DFT results

With Stillinger-Weber (force field), we obtain for CdHgTe2 (space group P-4m2, #115) a maximum zone-centre phonon frequency ω_max of the modelled cell of 193.6 cm^-1 and a formation energy referenced to the F-43m phases of HgTe and CdTe of 0.02 meV/atom.
Calculations on As2Se3 (space group C2/m) with PET-MAD-S 1.6+D3(BJ) (machine-learned potential) yield an atomic volume of 24.3 Å³/atom. In experiments on As2Se3 (C2/m), the volume is 23.13 Å³/atom (diffraction).
Calculations on CdHgSeTe (space group R3m, #160) with SCAN yield a computed HOMO-LUMO gap of 0.000 eV.
Calculations on a thin film exposing the (110) face of CuZnO2 (~8 Å thick ({110} of the parent tetragonal lattice)) with r2SCAN yield an electron affinity of 4.64 eV.